DFT results

We ran TM on sulfur at the oxygen position (site 4 of 6) in Ta<sub>2</sub>GeO<sub>6</sub> (Cc) (1 in every 24 substituted) (remark: doubtful: it includes the strain energy of another functional's geometry) and found that its substitution energy E<sub>sub</sub> is 4.6 eV.
When α-SnSe (Pnma) is calculated with r2SCAN+rVV10, the computed largest E<sub>g</sub> near the Fermi energy is 0.857 eV and the computed E<sub>gap</sub> (HOMO-LUMO) is 0.857 eV. Experimentally, it has a band gap of 0.94 eV (orthorhombic Pnma layered, powder, 300 K, diffuse reflectance).
We ran DFT (r2SCAN) on palladium at the iridium position in La<sub>2</sub>IrGe<sub>3</sub> (P6/mmm) (1 in every 4 substituted) and found that its substitution energy E<sub>sub</sub> is -0.4 eV.
When the (010) face of CdHg<sub>4</sub>SSe<sub>4</sub> (Imm2) (4.3 Å thin film) is calculated with HSE12s, the ionization potential (IP) is 6.0 eV.
When BaCuAs (P2<sub>1</sub>3) is calculated with r2SCAN+SOC, the m<sub>h</sub>* (harmonic average over directions) is 0.864 m_e.
We ran N12 on the (10-10) surface of MgAu2AgAl2 (P-3m1) (11.6 Å film) (remark: doubtful: it includes the strain energy of another functional's geometry) and found that its surface energy per unit area is 1.3 J/m^2.
We ran DFT (r2SCAN) on PtAl4Si (R-3m) and found that its unit-cell parameter a is 4.226 angstrom and its unit-cell edge length c is 20.37 angstrom.
We ran hybrid DFT (HSE06) on the (11-20) surface of BeCdHgS3 (P3m1) (5.8 Å film) and found that its computed direct band gap is 2.730 eV.
When the (10-11) face of Hf<sub>3</sub>N<sub>4</sub> (R-3m) (14.6 Å thin film) is calculated with DFT (r2SCAN), the ionization potential (IP) is 5.4 eV.
We ran DFT-PBEsol on the (001) face of ZrMnGe (I4/mmm) (13.5 Å thin film) and found that its magnetization M is 0.4 μB/atom.
When gold at the platinum position (site 3 of 3) in Pt<sub>3</sub>SnSeS<sub>7</sub> (Cm) (16.7% Au doping) is calculated with DFT (r2SCAN) (remark: doubtful), the total spin magnetic moment of the cell is 0.500 μ_B and the largest atomic spin magnetic moment is 0.122 μ_B.
When Ta<sub>2</sub>Pd<sub>4</sub>AgHg<sub>2</sub> (C2/m) is calculated with mBEEF, the electronic density of states near the Fermi level (within about 0.4 eV) is 0.563 states/eV per atom.
We ran DFT (r2SCAN) on the (010) surface of MgCdS2 (Pmc21) (7.0 Å film) and found that its conduction band minimum below the vacuum level is 3.8 eV.
When an atomically thin sheet of Hf<sub>5</sub>SSe<sub>8</sub>Te (Cm) (1-layer slab) is calculated with HSE06+D3, the conduction band minimum below the vacuum level is 4.8 eV.
When In<sub>2</sub>Al<sub>3</sub>As<sub>4</sub>Sb (Imm2) is calculated with DFT (r2SCAN), the heat of formation is -0.4 eV per atom.
When nitrogen at the selenium position (next to 1 Ga and 3 Ni) in Ni<sub>5</sub>GaSe<sub>8</sub> (I-4m2) (1 in every 16 substituted) is calculated with DFT-PBEsol, the substitution energy E<sub>sub</sub> is 1.9 eV.
We ran PET-OMAD-S (machine-learned potential) on the (010) surface of Sc4HfN5 (Immm) (8.9 Å film) and found that its surface energy per unit area is 1.4 J/m^2.
When selenium at the phosphorus position (site 1 of 6) in Ga<sub>7</sub>P<sub>6</sub>As (Cm) (1 in every 12 substituted) is calculated with PET-OMat-S+D3(BJ) (machine-learned potential), the substitution energy E<sub>sub</sub> is 0.1 eV.
When the (110) face of beta-cristobalite-type GeO<sub>2</sub> (I-42d) (7.2 Å thin film) is calculated with DFT-PBEsol, the ionization potential (IP) is 8.1 eV.
We ran PET-OMat-S (machine-learned potential) on the (010) surface of La6SbBi5 (C2/m) (20.8 Å film) and found that its surface energy per unit area is 0.8 J/m^2.
We ran DFT (r2SCAN) on a neutral titanium antisite on the silicon site (site 8 of 8) in Zr<sub>2</sub>Ti<sub>5</sub>NiSi<sub>8</sub> (Pm) (32-atom supercell, referenced to the pure elements) and found that its formation energy is 2.6 eV.
We ran DFT-PBEsol on the (001) surface of Pt7Ag4 (C2/m) (20.1 Å film) and found that its electronic density of states near the Fermi level (within about 0.2 eV) is 0.853 states/eV per atom.
We ran DFT-PBEsol on Sc<sub>8</sub>Fe<sub>2</sub>In<sub>3</sub>Ga<sub>3</sub> (I4/mmm) and found that its volume per atom is 19 Å^3/atom.
We ran rev-vdW-DF2 on rubidium at the strontium position in rock-salt SrO (Fm-3m) (1 in every 16 substituted) and found that its total spin magnetic moment of the cell is 0.998 μ_B and its largest atomic spin magnetic moment is 0.119 μ_B.
When Ni<sub>6</sub>InGa (P4/mmm) is calculated with PBEsol+DMFT, the maximum dynamically screened moment of a d shell in the paramagnetic state is 0.209 μ_B, the instantaneous d-shell moment (maximum over sites) is 1.022 μ_B and the ratio of the quasiparticle effective mass to the band mass is 1.777.
We ran vdW-DF3-opt1 on the (001) surface of Sc2W2C3 (C2/m) (10.3 Å film) (remark: doubtful: it includes the strain energy of another functional's geometry) and found that its surface energy per unit area is 2.4 J/m^2.
When TiCoPtGa (I-4m2) is calculated with DFT (r2SCAN), the electronic density of states near the Fermi level (within about 0.2 eV) is 0.288 states/eV per atom and the mean magnitude of the group velocity on the Fermi surface is 2.612 10⁵ m/s.
We ran DFT-PBEsol on Sn<sub>2</sub>HfZrS<sub>6</sub> (Pmc2<sub>1</sub>) and found that its m<sub>h</sub>* (harmonic average over directions) is 0.601 m_e and its formation energy referenced to the Pnma phases of SnZrS<sub>3</sub> and SnHfS<sub>3</sub> is 0.129 meV atom⁻¹.
When Br substituting for Te in Zr6RuTe2 (P31m) (1 in 6) is calculated with r2SCAN+D3(BJ)-ATM, the substitution energy E<sub>sub</sub> is 1.4 eV.
We ran DFT (r2SCAN) on Cu15IrAl16O32 (R-3m) and found that its largest atomic spin magnetic moment is 0.926 μ_B.
When Ti<sub>2</sub>TaRu<sub>6</sub>Al<sub>3</sub> (P-3m1) is calculated with DFT (r2SCAN), the heat of formation is -0.8 eV per atom.
When the (001) surface of KCl3 (P-1) (22.8 Å film) is calculated with DFT (LDA), the ionization potential (IP) is 7.2 eV.